GGA-PBEsol predicts that NaNSiO (R3m, no. 160) has a volume per atom of 16 Å^3/atom.

HSE predicts that rosiaite (lead metaantimonate) (under 6 GPa pressure) has a calculated VBM–CBM gap of 3.0 eV. Measurements on PbSb2O6 (P-31m) at ambient pressure find a band gap of 3.54 eV (powder, UV-vis diffuse reflectance).

r2SCAN+SOC gives CsCl-type rhodium aluminide a calculated VBM–CBM gap of 0.0 eV.

r²SCAN gives WTaGe2Si2 (P4/mmm) a bulk modulus B of 193 GPa.

PET-OMAD-S (machine-learned potential) gives SnPb3Te4 (Pm-3m) a volume per atom of 33 Å^3/atom.

HSE gives shandite-type Ni3Sn2S2 a calculated VBM–CBM gap of 0.0 eV. When it is measured, the band gap is 0 eV (metallic, no gap).

GGA-PBEsol predicts that calcium tungstate (I4_1/amd, no. 141) has an isotropic shear modulus μ (Hill approximation) of 27.01 GPa, a Hill-averaged Young's modulus of 72.73 GPa, a C11 of 150.4 GPa, a C12 of 36.69 GPa and a C13 of 47.13 GPa. Measurements on CaWO4 (I41/a) find a Young's modulus of 96 GPa. Measurements on CaWO4 (scheelite, I41/a) find a shear modulus of 37.4 GPa (single crystal, 298 K, isotropic average).

PET-OMAD-S (machine-learned potential) predicts that ordered Cd0.5Hg0.5Se (R3m, no. 160) has a volume per atom of 28 Å^3/atom.

GGA-PBEsol predicts that CdS (Cmc21) has an isotropic shear modulus μ (Hill approximation) of 17.26 GPa, a Hill-averaged Young's modulus of 47.36 GPa, a Γ-point frequency of the computational cell's topmost phonon branch of 296.6 cm^-1, a Poisson's ratio (Hill) of 0.372, a polycrystalline longitudinal sound velocity of 4.184 km/s and an aggregate shear-wave velocity V_S of 1.890 km/s. Measurements on CdS (P63mc) find a Young's modulus of 45 GPa and a longitudinal speed of sound of 4.5 km/s (single crystal, 300 K, piezoelectrically active mode). Measurements on CdS (hexagonal, P63mc) find a shear modulus of 15 GPa (polycrystal, 293 K) and a Poisson's ratio of 0.38 (polycrystal, 293 K). Measurements on CdS (hexagonal, point group 6mm, P63mc) find a transverse speed of sound of 1800 m/s (single crystal, shear mode).

GGA-PBEsol predicts that potassium bromide (Fm-3m, no. 225) (at the lattice parameters of KI) has a calculated smallest valence-to-conduction band gap at the same k-point of 3.889 eV. As measured, unstrained KBr (rock salt, Fm-3m) has a band gap of 7.4 eV (mostly low-temperature values).

PET-OMAD-S (machine-learned potential) predicts that hexagonal vanadium diboride (-0.75% strain applied along the [11-20] axis) has a volume per atom of 8 Å^3/atom. Experiment gives unstrained VB2 (P6/mmm) a volume of 7.93 Å³/atom (295 K, diffraction).

r²SCAN gives ZrNbSi2 (R-3m, no. 166) a ΔE_f of -0.5 eV/atom.

HSE predicts that wurtzite zinc sulfide (biaxially strained by +3% in the (0001) plane) has a calculated VBM–CBM gap of 3.3 eV. When unstrained ZnS (2H, P63mc) is measured, the band gap is 3.91 eV (2 K, gap at Gamma).

GGA-PBEsol predicts that WNb2 (P-3m1, no. 164) has a mass density of 12.21 g cm⁻³, a mean NN distance of 2.789 Å, an a of 4.557 Å, a unit cell dimension c of 2.795 Å and a Nb-site bond length averaged over the 8 nearest neighbours of 2.791 Å.

HSE06@PBE predicts that antifluorite sodium selenide (Fm-3m, no. 225) has a calculated VBM–CBM gap of 3.0 eV.

PET-OMAD-S (machine-learned potential) predicts that magnesium oxide has a volume per atom of 9 Å^3/atom. In the lab, MgO (Fm-3m) shows a volume of 9.34 Å³/atom (diffraction).